With PBE, we obtain for ordered Sn0.1Si0.4Ge0.5 in I-4m2 a heat of formation of 0.06 eV per atom.

With PBE, we obtain for Ni2Al5 in P6_3/mmc a density of states N(E) averaged over approximately E_F ± 0.4 eV of 0.358 states/eV per atom.

With r²SCAN+rVV10, we obtain for ZrPb3C4 in Pm (at 3 GPa) a density of states N(E) averaged over approximately E_F ± 0.2 eV of 0.239 states/eV per atom.

With LDA, we obtain for a sheet of WSSe a calculated minimum direct energy gap of 1.882 eV.

Calculations on La3SmFe4O12 in Pm with PBE+U yield a lattice constant a of 5.541 angstrom, a b-axis length of 7.889 angstrom, a unit-cell parameter c of 5.654 angstrom and a conventional unit cell angle β of 90.20 degrees.

Calculations on MgSiO3 in R32 (under uniaxial strain of +2.4% in the [1-100] direction, other dimensions fixed) with MACE-MPA-0+D3(BJ) (machine-learned potential) yield a total energy per atom referenced to zero strain of 5.554 meV/atom and a uniaxial stress (tension positive) of 8.250 GPa.

Calculations on ordered Ga0.25Al0.75N in P3m1 (+3% biaxial strain in (0001), no Poisson relaxation) with PBEsol yield a lowest optical-branch frequency at the BZ center (negative for an imaginary mode) of 135.6 cm⁻¹ and an average electronic part of the relative permittivity of 5.007.

With PET-OMAD-S (machine-learned potential), we obtain for zinc-blende KCl a V/N of 42.1 Å^3/atom. When KCl (Fm-3m) is measured, the volume is 30.94 Å³/atom (diffraction).

Calculations on K2TlScBr6 in Fm-3m (P = 2 GPa) with PBEsol yield an average electron effective mass of 0.94 m₀.

Calculations on TiSi in Cmmm (uniaxially strained by -0.8% along [001]) with LDA (remark: without LO-TO splitting) yield a maximum zone-center phonon frequency (no LO-TO splitting) of 376 cm⁻¹.

Calculations on LiMg6InO8 in P4/mmm with PBE (remark: doubtful) yield a direction-averaged hole mass m_h (harmonic mean) of 1.458 m₀.

Calculations on ordered CsCl0.5Br0.5 in P4/mmm with PBEsol yield a lowest optical-branch frequency at the BZ center (negative for an imaginary mode) of 38.04 cm⁻¹, an average electronic part of the relative permittivity of 3.082, a long-wavelength refractive index n_∞ averaged over polarisation directions of 1.756 and a linear birefringence (e-ray index minus o-ray index) of 0.000.